DFT results

We ran PBEsol on Co3Al (Fm-3m) and found that its cell volume per atom is 11.0 Å^3/atom.

We ran MS1 on LuPdSn (P-62m) and found that its electronic density of states near the Fermi level (within about 0.2 eV) is 0.330 states/eV per atom.

When Ti4AlN2S (P-6m2) is calculated with LDA, the calculated VBM–CBM gap is 0.00 eV.

We ran WC on Ga3AlSb2As2 (Fmm2) (remark: doubtful: the gap is so narrow that the bands may be crossed or inverted) and found that its calculated smallest direct gap is 0.109 eV.

When Bi2SO6 (Ccce) is calculated with rMS-RPBEl, the formation enthalpy is -1.13 eV/atom.

We ran PBEsol on In2MnZnF6 (Fm-3m) (biaxially strained by +2% in the (110) plane) and found that its cell volume per atom is 14.6 Å^3/atom.

When TiN (P-6m2) is calculated with LDA (VWN), the magnetization M is 0.00 Bohr magnetons per atom.

When La6MnZnN2 (I4/mmm) (-1.2% biaxial strain in the (110) plane) is calculated with PBEsol, the cell volume per atom is 22.9 Å^3/atom.

When Fe7Al2 (P-3m1) is calculated with HSE06 (remark: without LO-TO splitting), the highest optical phonon frequency at Γ is 321 cm^-1.

We ran AM05 on NaC2S2 (C2/m) and found that its cell volume per atom is 23.0 Å^3/atom.

When Ge3Si2C (P3m1) (biaxially strained by +0.5% in the (10-10) plane) is calculated with SG4, the calculated VBM–CBM gap is 0.00 eV.

We ran r2SCAN+SOC on In2Ga2NSb3 (Pmm2) and found that its cell volume per atom is 26.2 Å^3/atom.

We ran PBEsol+D3(BJ) on Na3Sr2CaAsSb2 (Amm2) and found that its directionally averaged hole effective mass (harmonic mean) is 0.233 m_e and its energy of mixing ΔE_mix (reference states: Na3Sr3AsSb2 and Na3Ca3AsSb2, both in space group P-62m) is 0.853 meV/atom.

When Ti3InB (Pm-3m) is calculated with LDA, the formation enthalpy is -0.43 eV/atom.

When Ba3Sn2O7 (Cmmm) (biaxially strained by +2% in the (001) plane, cell otherwise fixed) is calculated with r²SCAN, the lowest optical-branch frequency at the BZ center (negative for an imaginary mode) is 33.67 cm^-1, the ε_∞ (isotropic average) is 4.038 and the mean long-wavelength refractive index is 2.010.

In experiments on Sc2O3 (Ia-3), the volume is 11.96 Å³/atom (diffraction). We ran r²SCAN on Gd2S3-type Sc2O3 and found that its cell volume per atom is 10.3 Å^3/atom.

When marcasite-type RuN2 (under an applied pressure of 9 GPa) is calculated with optB88-vdW, the electronic density of states near the Fermi level (within about 0.2 eV) is 0.404 states/eV per atom.

When TaVFe4Ga2 (I4/mmm) is calculated with r²SCAN, the electronic density of states near the Fermi level (within about 0.2 eV) is 0.123 states/eV per atom.

In the lab, HfO2 (monoclinic, P21/c) shows a band gap of 5.8 eV. We ran HSE06 on anatase HfO2 (I41/amd) and found that its calculated VBM–CBM gap is 6.10 eV.

We ran PET-OMat-S (machine-learned potential) on AlB3P2As2 (P3m1) (biaxially strained by +1% in the (0001) plane) and found that its elastic strain energy is 1.840 meV/atom and its average of the two in-plane principal stresses (tension taken as positive) is 2.038 GPa.

When Co3NiMn4 (Im-3m) is calculated with optB88-vdW, the electronic density of states near the Fermi level (within about 0.2 eV) is 0.795 states/eV per atom, the spin polarization near E_F is 61.92 % and the largest local magnetic moment (spin contribution) is 3.091 Bohr magnetons.

We ran HSE06 on α-GeTe (R3m) (+1% uniaxial strain along [11-20]) and found that its calculated smallest direct gap is 1.068 eV.

When AuCuGa2O4 (P-6m2) is calculated with PBEsol, the formation enthalpy is -1.30 eV/atom.

When CuAlSeTe (Cc) is calculated with SG4, the m_e* is 0.11 m_e.